Simulation summary

At the DFT (r2SCAN) level, Sn9Si7 (Cm, #8) ((001) biaxial strain, ε = +1.2%) shows a volume of 29 Å³/atom.

At the PET-OMat-S (machine-learned potential) level, Au2InSb (P4/mmm) (remark: doubtful: it relaxed to a cell whose proportions differ from the given one's by over 8%) shows a volume of 22 Å³/atom.

At the PET-OMAD-S (machine-learned potential) level, RuCoIr2Si8 (P2/m, #10) (+1.5% [010] uniaxial strain) shows a volume of 14 Å³/atom.

According to DFT (PBEsol), CaHfO2 (R3m, #160) has a volume of 17 Å³/atom.

According to DFT (PBE), FePd (R-3m, #166) has a volume of 14 Å³/atom.

According to PET-MAD-S 1.6 (machine-learned potential), Ca3BN2Br3 (R32, #155) ((0001) biaxial strain, ε = +3%) has a volume of 26 Å³/atom.

According to SevenNet-0 (machine-learned potential), Fe3CoNi2 (C2/m) has a volume of 11 Å³/atom.

According to PET-OMAD-S (machine-learned potential), HfTi2Mo3N6 (P3m1, #156) ((0001) biaxial strain, ε = -1.6%) has a volume of 10 Å³/atom.

At the PBE+U level, BaSrTi2O6 (Pm, #6) (remark: doubtful) shows a volume of 13 Å³/atom.

According to PET-OMAD-S (machine-learned potential), HfGeSi4N8 (R3m) (-2% biaxial strain in the (10-10) plane) has a volume of 9 Å³/atom.

At the PET-OMat-S (machine-learned potential) level, θ-Al2O3 (C2/m) (+0.8% uniaxial strain along [010]) shows a volume of 10 Å³/atom. Experimentally, unstrained Al2O3 (C2/m) has a volume of 9.37 Å³/atom (diffraction).

At the DFT (PBE) level, SnGe5N8 (R-3m, #166) (+2% [1-100] uniaxial strain) shows a volume of 11 Å³/atom.

At the DFT (PBEsol) level, FeCoNi (I4mm, #107) shows a volume of 11 Å³/atom.

According to MACE-MPA-0 (machine-learned potential), Ag (R-3m, #166) (P = 2 GPa) has a volume of 18 Å³/atom. As measured, Ag (Fm-3m) at ambient pressure has a volume of 17.06 Å³/atom (diffraction).

According to PBE+D3(BJ), GeSSe (P3m1) has a volume of 21 Å³/atom.

According to rigid-ion Morse (force field), Sr2ZrTiO6 (P4/mmm, #123) (P = 6 GPa) has a volume of 13 Å³/atom.

At the DFT (r2SCAN) level, B8 AlP ((0001) biaxial strain, ε = +1%) shows a volume of 16 Å³/atom.

According to DFT (PBEsol), MgCdCo4O6 (Cm, #8) (remark: not the ground state) has a volume of 12 Å³/atom.

At the PET-MAD-S 1.6 (machine-learned potential) level, SnAl2 (Immm) shows a volume of 20 Å³/atom.

According to DFT (r2SCAN), Pb2TiHfO6 (P4/mmm) has a volume of 13 Å³/atom.

According to PET-OMat-S (machine-learned potential), α-Zn3P2 ((100) biaxial strain, ε = +1.5%) has a volume of 19 Å³/atom. In the lab, unstrained Zn3P2 (P42/nmc) shows a volume of 18.59 Å³/atom (diffraction).

According to MACE-MPA-0 (machine-learned potential), Pb2LaTaO6 (P4/mmm) has a volume of 16 Å³/atom.

According to DFT (PBEsol), Sn5SSe2Te2 (Imm2, #44) has a volume of 28 Å³/atom.

According to MEAM (force field), MnNi3 (P4/mmm, #123) has a volume of 11 Å³/atom. In experiments on MnNi3 (Pm-3m), the volume is 11.60 Å³/atom (diffraction).